Simulation summary

When Ta2Nb3 [R-3m] (on the lattice of Ta2Mo3) is calculated with DFT (PBEsol), the c-axis resistivity–mean free path product is 4.951 10⁻¹⁶ Ω m².
When CuAu-I-type Ga₂SbAs is calculated with DFT (PBE), the ΔE_mix vs. F4̄3m GaSb and F4̄3m GaAs is 28.13 meV atom⁻¹.
When half-Heusler LiMgP [F-43m] is calculated with GW (G₀W₀@PBE), the calculated band-gap energy is 2.4 eV. Experimentally, it has a band gap of 2.43 eV (optical).
When cubic LuH₂ is calculated with PET-OMAD-S (machine-learned potential), the volume per atom is 10 Å³ per atom. When LuH2 (Fm-3m) is measured, the volume is 10.62 Å³/atom (diffraction).